First-principles data

compound & space group & system & functional & remark & result & lab value \\
\hline
Ga1 N4 Sc2 Y1 & Cmmm, no. 65 & - & DFT (PBEsol) & - & hole mass (harmonic mean over directions) 0.340 m_e; shear modulus (Hill average) 112.8 GPa; Young's modulus (Hill average) 283.6 GPa; Poisson's ratio (Hill average) 0.258; longitudinal speed of sound in a polycrystal 7.949 km/s & - \\
C1 N1 Na1 O1 & R3m, no. 160 & +1.5% biaxial strain in the (0001) plane, other dimensions held & mBJ & - & hole mass (harmonic mean over directions) 3.485 m_e & - \\
ordered Sc$_{0.5}$Al$_{0.5}$N & R3m, no. 160 & - & DFT-LDA & doubtful & hole mass (harmonic mean over directions) 3.944 m_e & - \\
beta-lithium antimonide & - & -0.8% uniaxial strain along [110] & GLLB-SC & - & hole mass (harmonic mean over directions) 0.321 m_e & - \\
germanium carbide (GeC) & R-3m, no. 166 & +3% uniaxial strain along [1-100] & optB86b-vdW & - & hole mass (harmonic mean over directions) 0.271 m_e; energy relative to the unstrained cell 11.34 meV/atom; uniaxial stress, positive in tension 9.501 GPa & - \\
beryllium telluride (BeTe) & F-43m, no. 216 & +1% uniaxial strain along [111] & PBE+SOC & - & hole mass (harmonic mean over directions) 0.260 m_e & - \\
ordered SrMo$_{0.5}$W$_{0.5}$O$_{4}$ & I-4, no. 82 & - & DFT (PBE) & - & hole mass (harmonic mean over directions) 2.761 m_e; energy of mixing from SrMoO4 and SrWO4 in the I41/a structure 0.140 meV/atom & - \\
rock-salt calcium oxide & Fm-3m, no. 225 & - & DFT (PBEsol) & - & hole mass (harmonic mean over directions) 0.816 m_e & - \\
B2NP & Amm2 & - & PBE+D3 & - & hole mass (harmonic mean over directions) 0.263 m_e; shear modulus (Hill average) 77.68 GPa; Young's modulus (Hill average) 200.2 GPa; Poisson's ratio (Hill average) 0.288; longitudinal speed of sound in a polycrystal 10.07 km/s & - \\
delafossite copper aluminum oxide & R-3m, no. 166 & - & DFT (PBEsol) & doubtful & hole mass (harmonic mean over directions) 2.012 m_e & hole mass = 0.6 m_e (delafossite 3R, single crystal, in the basal plane, 300 K, ARPES) \\
Hg1 K2 O2 & I4/mmm, no. 139 & - & DFT (PBEsol) & doubtful & hole mass (harmonic mean over directions) 2.615 m_e & - \\
β-cristobalite silica & I-42d, no. 122 & at 8 GPa & DFT (PBEsol) & doubtful & hole mass (harmonic mean over directions) 4.062 m_e & - \\
GaBNP & P3m1 & +2.4% biaxial strain in the (0001) plane & DFT (PBEsol) & - & hole mass (harmonic mean over directions) 0.380 m_e; shear modulus (Hill average) 111.9 GPa; Young's modulus (Hill average) 265.1 GPa; elastic constant C11 301.4 GPa; elastic constant C12 50.64 GPa & - \\
antifluorite sodium selenide & - & - & PBE+D3(BJ) & doubtful & hole mass (harmonic mean over directions) 0.751 m_e & - \\
GeSi3 & P3m1 & - & GFN1-xTB (tight binding) & - & hole mass (harmonic mean over directions) 0.320 m_e & - \\
B2 Ga1 N2 P1 & P3m1, no. 156 & on the lattice of AlB2N2P & DFT (PBEsol) & - & hole mass (harmonic mean over directions) 0.372 m_e & - \\
c-boron arsenide & - & +2% biaxial strain in the (001) plane & LDA (VWN) & - & hole mass (harmonic mean over directions) 0.220 m_e & - \\
3C-silicon carbide & - & - & GLLB-SC & - & hole mass (harmonic mean over directions) 0.508 m_e & hole mass = 0.45 m_e (3C) \\
β-sodium azide & - & +1% uniaxial strain along [0001] & DFT (PBEsol) & - & hole mass (harmonic mean over directions) 2.255 m_e; energy relative to the unstrained cell 0.351 meV/atom; uniaxial stress, positive in tension 0.784 GPa & - \\
zinc selenide (ZnSe) & F-43m, no. 216 & on the lattice of ZnS & PW91 & - & hole mass (harmonic mean over directions) 0.254 m_e & unstrained ZnSe (zincblende, F-43m): hole mass = 0.6 m_e (300 K) \\
C2 Si1 Ti1 & P-4m2, no. 115 & - & DFT (PBE) & - & hole mass (harmonic mean over directions) 1.214 m_e & - \\
ordered Cs$_{0.25}$K$_{0.75}$Cl & Pm-3m, no. 221 & - & DFT (PBEsol) & doubtful & hole mass (harmonic mean over directions) 1.187 m_e & - \\
cubic gallium phosphide & - & -2.25% biaxial strain in the (001) plane, other dimensions held & r2SCAN meta-GGA & - & hole mass (harmonic mean over directions) 0.235 m_e; energy relative to the unstrained cell 14.25 meV/atom; mean in-plane stress, positive in tension -5.179 GPa & unstrained GaP (sphalerite, F-43m): hole mass = 0.67 m_e \\
rhombohedral barium titanate & - & -1.5% uniaxial strain along [0001] & r2SCAN meta-GGA & - & hole mass (harmonic mean over directions) 1.245 m_e & - \\